When monoclinic TaNi3 is calculated with PBEsol, the spin contribution to the Ni magnetic moment is 0.00 μ_B. When orthorhombic K2CuNbS4 (space group Fddd, No. 70) is calculated with HSE06, the calculated bandgap energy is 3.06 eV. When Pd (palladium) is calculated with LAK, the incompressibility is 128 GPa. In experiments on Pd (Fm-3m), the bulk modulus is 176 GPa (polycrystal). We ran PBE on Ba3Ho2P4S16 (space group Pbcn) and found that its ΔEf is -1.19 eV per atom. We ran r2SCAN on monoclinic KYbSiS4 (space group P21, No. 4) and found that its calculated lowest direct bandgap is 0.39 eV. We ran PBE0 on Sr2Si5N8 (space group Pmn21) and found that its calculated bandgap energy is 5.22 eV. As measured, it has an optical gap of 4.4 eV (approximate, reflection spectrum). When NaClO3 (space group P213) is calculated with PBEsol, the atomic volume is 14.2 Å3/atom. In experiments on it, the volume is 14.05 Å³/atom (diffraction). We ran PBE on monoclinic KEuPSe4 (space group P21/m, No. 11) and found that its spin contribution to the Eu magnetic moment is 6.75 μ_B. When orthorhombic CaBi2 (space group Cmcm, No. 63) is calculated with PBE, the atomic volume is 31.5 Å3/atom. Measurements on it find a volume of 30.82 Å³/atom (diffraction). We ran HSEsol on antifluorite disodium oxide and found that its a is 5.459 Å. As measured, Na2O (Fm-3m) has a = 5.55 Å (fluorite, X-ray diffraction). When GaP (gallium(III) phosphide) is calculated with HSE06, the a is 5.467 Å. In experiments on it, a = 5.45 Å (300 K). We ran MS2 on cubic Laves phase HfCo2 and found that its atomic volume is 13.4 Å3/atom. In the lab, it shows a volume of 13.68 Å³/atom (diffraction).